First-principles data

EAM (force field) predicts that tetragonal FeCoNi (I4mm) has a lowest optical phonon frequency at Γ (imaginary shown as negative) of 231.3 cm-1. DFT-HSE06 predicts that trigonal WTeMoO9 (P-3m1) (P-3m1 ordered phase, 0% dissimilar pairs) has a calculated bandgap of 2.33 eV. PET-MAD-S 1.6 (machine-learned potential) gives trigonal PbAlGeH (P3m1) (remark: doubtful: it relaxed to a cell whose proportions differ from the given one's by over 8%) a volume of 19.9 Å^3/atom. DFT-PBEsol gives tetragonal SMoO6 (P4/n) (remark: doubtful) an electron band mass of 0.99 m_e. DFT-PBEsol gives tetragonal lead(II) chloride (PbCl2) (P42/mnm) (with the lattice vectors of PbBr2) a C33 of 34.98 GPa, a C44 of 8.09 GPa, a Poisson's ratio from the Hill-averaged bulk and shear moduli of 0.244, a longitudinal acoustic velocity (polycrystalline average) of 2.461 km s⁻¹, a speed of sound (shear waves, polycrystal) of 1.432 km s⁻¹ and a Debye temperature from elastic constants of 141.5 K. When unstrained PbCl2 (orthorhombic, Pnma) is measured, the Poisson's ratio is 0.342 (single crystal, 298 K, isotropic Hill average from single-crystal elastic constants, Brillouin scattering), the longitudinal speed of sound is 2.698 km/s (298 K, isotropic Hill average from single-crystal constants, Brillouin scattering elastic constants), the transverse speed of sound is 1.323 km/s (single crystal, 298 K, isotropic Hill average from single-crystal elastic constants, Brillouin scattering) and the Debye temperature is 148.7 K (single crystal, 298 K, from elastic constants, isotropic Hill average from single-crystal elastic constants, Brillouin scattering). PBE+U predicts that monoclinic ScFeO3 (Cc) has a maximum local spin moment of 4.250 μB. In experiments on ScFeO3 (R3c), the ordered moment is 3.71 μB (for Fe, 5 K, neutron powder diffraction). DFT-PBEsol gives orthorhombic CuInPCl (I212121) (+2% (001) biaxial strain, out-of-plane dimension fixed) a strain energy Es of 5.106 meV atom⁻¹. DFT-r2SCAN gives triclinic KTl2VF6 (P-1) a net magnetization of 0.20 Bohr magnetons per atom. DFT (LDA) gives orthorhombic AuSn4 (Ccce) ([001] axis strained by +2.4%, remaining dimensions unchanged) a calculated bandgap of 0.00 eV. DFT-PBEsol gives monoclinic ordered In0.75Ga0.25As0.25Sb0.75 (Cm) (+1.5% [100] uniaxial strain) a distance from indium to the furthest atom in its first coordination sphere of 2.848 Å and an average Poisson strain of -0.343 %. HSE06@PBE predicts that orthorhombic ordered Al0.5Ga0.5BN2 (Amm2) (+2% [001] uniaxial strain) has a calculated bandgap of 4.30 eV. rev-vdW-DF2 gives hexagonal SnMoS4 (P-6m2) a lowest optical phonon frequency at Γ (imaginary shown as negative) of 31.20 cm-1. PET-MAD-S 1.6 (machine-learned potential) gives tetragonal ordered Zr0.2Ti0.8N (I4/m) (-1.2% [100] uniaxial strain) a strain energy Es of 2.116 meV atom⁻¹ and a uniaxial tensile stress (negative in compression) of -5.470 GPa. PBE+D3(BJ) predicts that tetragonal AgSbO2 (P4mm) has a heat of formation of -0.64 eV/atom. PBE+D3(BJ) predicts that trigonal niobium disulphide (NbS2) (P-3m1) has a bulk elastic modulus of 53 GPa. In the lab, NbS2 (phase not stated) shows a bulk modulus of 57 GPa. DFT-r2SCAN predicts that hexagonal ordered W0.125Mo0.875N (P-6m2) (-1% [1-100] uniaxial strain) (remark: doubtful: the average over energy may be far from the value at the Fermi level itself, and can even change the other way) has a density of states within about 0.4 eV of the Fermi energy of 0.359 states/eV per atom. DFT-PBE gives orthorhombic NbVO5 (Pmn21) a heat of formation of -2.44 eV/atom. revPBE predicts that a 2D form of ordered In0.5Ga0.5S (remark: doubtful) has an electron affinity of 4.24 eV. SevenNet-l3i5 (machine-learned potential) predicts that orthorhombic LiAlSn2O6 (Pmm2) has a heat of formation of -1.74 eV/atom. DFT-PBEsol gives half-Heusler LuNiBi ((001)-plane biaxial strain: -1.5%) a density of 11.99 g/cm3, a mean NN distance of 2.710 Å, a shortest Lu nearest-neighbour distance of 2.710 Å, a distance from lutetium to the furthest atom in its first coordination sphere of 2.710 Å and a strain along the (001) plane normal of 0.825 %. DFT-PBEsol gives CoAgRu (I4mm) a net magnetization of 0.06 Bohr magnetons per atom. LDA (VWN) gives cubic tantalum ditelluride (TaTe2) (Pa-3) a density of states within about 0.4 eV of the Fermi energy of 1.205 states/eV per atom. DFT-PBE gives a sheet of Sn3Se5S (+1% biaxial strain in its plane) (remark: doubtful) an IP of 6.26 eV. DFT-PBE gives CeBa2NbO6 (P4/mmm) a calculated bandgap of 0.00 eV. PET-OMAD-S (machine-learned potential) predicts that hexagonal ordered Ta0.5Nb0.5C (P-6) ((10-10)-plane biaxial strain: -2%) has a volume of 11.7 Å^3/atom. B3LYP predicts that tetragonal ordered InP0.5As0.5 (P-4m2) has a calculated bandgap of 1.08 eV. GLLB-SC predicts that monoclinic GaAlO3 (P21) (-0.75% [100] uniaxial strain) has a calculated direct band gap of 6.690 eV. In experiments on GaAlO3 (alloy, R-3c), the band gap is 6.45 eV (film, XPS energy-loss onset). DFT-PBE gives monoclinic Hf3NbC2N2 (Cm) ([001] axis strained by -4.5%, remaining dimensions unchanged) (remark: doubtful) a strain energy Es of 40.72 meV atom⁻¹. DFT-PBE predicts that rhombohedral MgRuP2 (R3m) has a heat of formation of -0.12 eV/atom. vdW-DF-cx gives rhombohedral CaAl2SnO6 (R32) (under 5 GPa) an electron band mass of 0.32 m_e. Tersoff (force field) gives orthorhombic ordered Si0.5Ge0.5 (Pmma) ((010)-plane biaxial strain: -1%) a volume of 21.0 Å^3/atom. vdW-DF gives orthorhombic TaOS (Pmn21) a calculated bandgap of 0.00 eV.